nickel; optB86b-vdW; atomic volume: 10.6 Å³ per atom; vs measured: volume = 10.94 Å³/atom (293 K, diffraction)
CuZr [Cm], -1.2% biaxial strain in the (100) plane; MACE-MPA-0 (machine-learned potential); atomic volume: 17.7 Å³ per atom
IrPt3Al6 [P3m1]; PET-OMat-S (machine-learned potential); atomic volume: 16.2 Å³ per atom
δ-SnAu; SCAN; atomic volume: 22.3 Å³ per atom; vs measured: volume = 22.35 Å³/atom (diffraction)
ordered W<sub>0.5</sub>Mo<sub>0.5</sub>S<sub>2</sub> [P-6m2], +1.5% (0001) biaxial strain; DFT-LDA; atomic volume: 17.4 Å³ per atom
InAlGaN3 [Cm]; PET-MAD-S 1.6 (machine-learned potential); atomic volume: 12.3 Å³ per atom
ZrWC [P3m1], -1.5% biaxial strain in the (11-20) plane; GGA-PBE; atomic volume: 14.2 Å³ per atom
Rb4Au7Sn2 [R-3m], +0.75% biaxial strain in the (11-20) plane; GGA-PBE; atomic volume: 32.0 Å³ per atom; vs measured: unstrained Rb4Au7Sn2 (R-3m): volume = 29.88 Å³/atom (diffraction)
α-cristobalite silicon dioxide [P4<sub>3</sub>2<sub>1</sub>2]; rigid-ion Morse (force field); atomic volume: 13.3 Å³ per atom; vs measured: volume = 14.35 Å³/atom (diffraction)
V3B2 [P4/mbm]; GGA-PBEsol; atomic volume: 9.6 Å³ per atom; vs measured: volume = 10.02 Å³/atom (diffraction)
PbCsClBr<sub>2</sub> [P4/mmm], at a pressure of 0.5 GPa; WC; atomic volume: 38.5 Å³ per atom
SnGe<sub>2</sub>Te<sub>3</sub> [P4/mmm]; GGA-PBEsol; atomic volume: 27.7 Å³ per atom
Pd4GeSi3 [Pm]; SevenNet-l3i5 (machine-learned potential); atomic volume: 15.5 Å³ per atom
RuHfSr<sub>2</sub>O<sub>6</sub> [P4/mmm], +3% (110) biaxial strain; SevenNet-l3i5 (machine-learned potential); atomic volume: 13.9 Å³ per atom
AgLi2CuS2 [P-6m2]; SevenNet-0 (machine-learned potential); atomic volume: 17.0 Å³ per atom
Ga<sub>5</sub>In<sub>2</sub>P<sub>2</sub>Sb<sub>5</sub> [Cm]; GGA-PBEsol; atomic volume: 27.4 Å³ per atom
Si<sub>2</sub>GeC [P-4m2], +1.6% uniaxial strain parallel to [110]; GGA-PBEsol; atomic volume: 15.1 Å³ per atom
α-zirconium [P6<sub>3</sub>/mmc]; optB88-vdW; atomic volume: 23.4 Å³ per atom; vs measured: volume = 23.28 Å³/atom (diffraction)
TiIrSi<sub>2</sub> [Pmn2<sub>1</sub>]; PET-OMat-S (machine-learned potential); atomic volume: 15.2 Å³ per atom
AlTiBi<sub>2</sub>O<sub>6</sub> [Fm-3m]; SevenNet-0 (machine-learned potential); atomic volume: 11.9 Å³ per atom
rock-salt calcium sulphide; GGA-PBE; atomic volume: 23.2 Å³ per atom; vs measured: volume = 23.03 Å³/atom (diffraction)
hcp palladium; r²SCAN; atomic volume: 15.0 Å³ per atom; vs measured: Pd (Fm-3m): volume = 14.75 Å³/atom (diffraction)
NaH [Fm-3m], -2.4% uniaxial strain along [001]; PET-OMat-S (machine-learned potential); atomic volume: 13.9 Å³ per atom; vs measured: unstrained NaH (Fm-3m): volume = 14.53 Å³/atom (diffraction)
ordered Ta<sub>0.25</sub>Nb<sub>0.75</sub>N [P-6m2], +1.5% uniaxial strain parallel to [0001]; GGA-PBEsol; atomic volume: 10.8 Å³ per atom
TaVCN [P3m1]; GGA-PBEsol; atomic volume: 9.9 Å³ per atom
LaBi3 [Pm-3m]; GGA-PBEsol; atomic volume: 30.1 Å³ per atom
ordered Mg<sub>0.25</sub>Zn<sub>0.75</sub>S<sub>0.5</sub>Se<sub>0.5</sub> [P3m1], -2.25% uniaxial strain parallel to [0001]; r²SCAN; atomic volume: 21.7 Å³ per atom
rhombohedral antimony, -1% (10-10) biaxial strain; GGA-PBE; atomic volume: 31.4 Å³ per atom; vs measured: unstrained Sb (R-3m): volume = 30.14 Å³/atom (diffraction)
TaLi<sub>2</sub>AsO<sub>6</sub> [R-3]; MACE-MPA-0 (machine-learned potential); atomic volume: 10.0 Å³ per atom
alpha-elemental mercury; optB88-vdW (remark: doubtful: it relaxed to a cell whose proportions differ from the given one's by over 8%); atomic volume: 22.5 Å³ per atom; vs measured: volume = 23.35 Å³/atom (diffraction)
W<sub>4</sub>N<sub>3</sub> [I4/mmm]; PET-OMat-S (machine-learned potential); atomic volume: 11.2 Å³ per atom
SrBa<sub>2</sub>Si<sub>6</sub> [P-3m1], -1.5% (10-10) biaxial strain; PET-OMAD-S (machine-learned potential); atomic volume: 23.5 Å³ per atom